Calculated properties

- Cs2CrO4 (Pnma, orthorhombic): rev-vdW-DF2 lattice constant a 8.398 Å, lattice constant b 6.275 Å, lattice constant c 11.162 Å; vs lab value: a = 8.363, b = 6.226, c = 11.135 Å (diffraction, on the paper's own axes)
- SiI4 (Pa-3, cubic): rVV10 lattice constant a 11.801 Å; vs lab value: a = 11.99 Å (cubic, X-ray diffraction)
- hexagonal Mn5Si3: PBE+D3 lattice constant a 6.705 Å, lattice constant c 4.589 Å; vs lab value: a = 6.912, c = 4.812 Å
- hcp Y (P6_3/mmc, hexagonal): r2SCAN+rVV10 lattice constant a 3.626 Å, lattice constant c 5.850 Å; vs lab value: a = 3.65 Å (hexagonal)